First-principles data

## LiZnGe in P63/mmc, #194
PBEsol results
stiffness matrix element C33: 85.09 GPa
stiffness matrix element C44: 12.39 GPa
Voigt-Reuss-Hill Poisson ratio ν_VRH: 0.282
polycrystalline longitudinal sound velocity: 4.379 km s⁻¹
polycrystalline transverse sound velocity: 2.413 km s⁻¹
Debye temperature from elastic constants: 319.6 K

## Na2ThAs2 in P-3m1, #164, keeping the Na2ThP2 lattice
PBEsol results
stiffness matrix element C33: 85.27 GPa
stiffness matrix element C44: 29.28 GPa
Voigt-Reuss-Hill Poisson ratio ν_VRH: 0.300
polycrystalline longitudinal sound velocity: 4.205 km s⁻¹
polycrystalline transverse sound velocity: 2.249 km s⁻¹
Debye temperature from elastic constants: 259.2 K

## Ta4FeIr3 in I4/mmm
PBEsol results
stiffness matrix element C33: 446.1 GPa
stiffness matrix element C44: 119.3 GPa
Voigt-Reuss-Hill Poisson ratio ν_VRH: 0.356
polycrystalline transverse sound velocity: 2.212 km s⁻¹
Debye temperature from elastic constants: 298.9 K

## CaLaNi2Pb2 in P-3m1, #164
PBEsol results
stiffness matrix element C33: 62.83 GPa
stiffness matrix element C44: 40.15 GPa
Voigt-Reuss-Hill Poisson ratio ν_VRH: 0.309
polycrystalline longitudinal sound velocity: 3.447 km s⁻¹
polycrystalline transverse sound velocity: 1.813 km s⁻¹
Debye temperature from elastic constants: 215.0 K

## ScSiS3 in P-31m, #162
r2SCAN+D3(BJ) results
stiffness matrix element C33: 34.55 GPa
stiffness matrix element C44: 7.42 GPa
Voigt-Reuss-Hill Poisson ratio ν_VRH: 0.247

## Zn2PbSe4 in I-42m
r²SCAN results
stiffness matrix element C33: 55.88 GPa
stiffness matrix element C44: 26.11 GPa
Voigt-Reuss-Hill Poisson ratio ν_VRH: 0.261
polycrystalline longitudinal sound velocity: 3.216 km s⁻¹
polycrystalline transverse sound velocity: 1.829 km s⁻¹
Debye temperature from elastic constants: 203.8 K

## Nb2AlC in P63/mmc, #194, keeping the Zr2AlC lattice
HSE06 results
stiffness matrix element C33: 143.3 GPa
stiffness matrix element C44: 81.79 GPa
Voigt-Reuss-Hill Poisson ratio ν_VRH: 0.097
polycrystalline longitudinal sound velocity: 5.707 km s⁻¹
polycrystalline transverse sound velocity: 3.813 km s⁻¹
Debye temperature from elastic constants: 480.2 K
observed: unstrained Nb2AlC (211 MAX phase, P63/mmc): longitudinal speed of sound = 7165 m/s; unstrained Nb2AlC (P63/mmc): Poisson's ratio = 0.21, transverse speed of sound = 4.306 km/s (polycrystal, ultrasonic speeds of sound), Debye temperature = 540 K (polycrystal, calorimetric, low-temperature heat capacity)

## Hf2NbGa2 in P4/mbm
HSE06 results
stiffness matrix element C33: 201.9 GPa
stiffness matrix element C44: 116.5 GPa
Voigt-Reuss-Hill Poisson ratio ν_VRH: 0.232
polycrystalline longitudinal sound velocity: 5.015 km s⁻¹
polycrystalline transverse sound velocity: 2.962 km s⁻¹
Debye temperature from elastic constants: 369.9 K

## Sc3HfZn4 in P4/mmm, #123
PBEsol results
stiffness matrix element C33: 125.2 GPa
stiffness matrix element C44: 77.64 GPa
Voigt-Reuss-Hill Poisson ratio ν_VRH: 0.281
polycrystalline longitudinal sound velocity: 4.828 km s⁻¹
polycrystalline transverse sound velocity: 2.667 km s⁻¹
Debye temperature from elastic constants: 338.9 K

## BaRu2AsP in I4mm, #107
PBEsol results
stiffness matrix element C33: 95.93 GPa
stiffness matrix element C44: 38.28 GPa
Voigt-Reuss-Hill Poisson ratio ν_VRH: 0.269
polycrystalline longitudinal sound velocity: 4.639 km s⁻¹
polycrystalline transverse sound velocity: 2.610 km s⁻¹
Debye temperature from elastic constants: 318.7 K

## LuOF in R-3m, #166
PBEsol results
stiffness matrix element C33: 214.5 GPa
stiffness matrix element C44: 86.80 GPa
Voigt-Reuss-Hill Poisson ratio ν_VRH: 0.306
polycrystalline longitudinal sound velocity: 5.094 km s⁻¹
polycrystalline transverse sound velocity: 2.692 km s⁻¹
Debye temperature from elastic constants: 388.4 K

## Ca2Ir4ZnSn3 in P-4m2, #115
r²SCAN results
stiffness matrix element C33: 176.9 GPa
stiffness matrix element C44: 26.22 GPa
Voigt-Reuss-Hill Poisson ratio ν_VRH: 0.392
polycrystalline longitudinal sound velocity: 3.941 km s⁻¹
polycrystalline transverse sound velocity: 1.659 km s⁻¹
Debye temperature from elastic constants: 203.8 K